compound	symmetry	case	experiment	theory	remark	result
triclinic copper(I) sulfide	P-1	-	Cu2S (phase not stated): density = 5.6 g/cm³ (293 to 298 K), cohesive energy = 3.55 eV per atom (heats of formation)	DFT-r2SCAN	-	density 5.42 g/cm³; energy above competing phases 41 meV/atom; cohesive energy 3.76 eV/atom
tetragonal LuTiSi	P4/nmm	-	-	DFT-r2SCAN	-	largest atomic moment 0.65 μB; magnetisation 0.10 T; size of the spin polarisation at Fermi level 33 %; lead of parallel spins over the best other order 4 meV per magnetic atom
orthorhombic Lu3Ni2TaO9	P212121	compare: mixture	-	RPBE against the same mixture relaxed again	-	energy in RPBE above the mixture of its competing phases 54 meV per atom
rhombohedral PrAg4Zn	R3m	-	-	DFT-r2SCAN	-	volume 19.5 Å³ per atom
monoclinic gallium telluride	C2/m	-	band gap = 1.66 eV (298 K)	DFT-PBE	-	calculated band gap 1.26 eV
rhombohedral La3O3(BO3)	R-3	-	-	DFT-r2SCAN	-	net magnetic moment 0.00 μB per atom
tetragonal Ag2GaBS4	I-4	-	-	r2SCANh	-	calculated band gap 2.82 eV
cubic lithium gallate	Fd-3m	-	-	DFT-r2SCAN	-	shear modulus 96 GPa; Young's modulus 238 GPa
orthorhombic PbBi3O4Te2	Amm2	-	-	DFT-r2SCAN	-	formation energy -0.96 eV per atom
cobaltkieserite (CoSO4·H2O)	-	-	volume = 9.82 Å³/atom (diffraction)	r2SCAN+rVV10	-	volume 9.6 Å³ per atom
orthorhombic Li2SiAs2	Fdd2	-	-	DFT-HSE06	-	calculated band gap 1.71 eV
orthorhombic zirconium monoboride	Pbam	-	ZrB (NaCl type, Fm-3m): density = 6.5 g/cm³	DFT-PBE	-	density 6.20 g/cm³; energy above competing phases 45 meV/atom; cohesive energy 6.94 eV/atom; states at Fermi level 0.54 per eV per atom
tetragonal LaCu2BS4	I-42m	gap: HSE06, wavelength: 589, thickness: 500	-	r2SCAN with independent particles and HSE06's gap, where absorption reaches 1 per μm	-	photon energy at which absorption reaches 1 per μm 2.23 eV
Fe3Ir4Ga	P-3m1	-	-	DFT-r2SCAN	the magnetic order is undecided	net magnetic moment 0.20 μB per atom
monoclinic Ta3V2Os3	C2	-	-	DFT-r2SCAN	-	density 16.42 g/cm³; cohesive energy 7.55 eV/atom; states at Fermi level 0.51 per eV per atom
tetragonal VMn4B2P	I4/mcm	-	-	DFT-r2SCAN	-	volume 10.4 Å³ per atom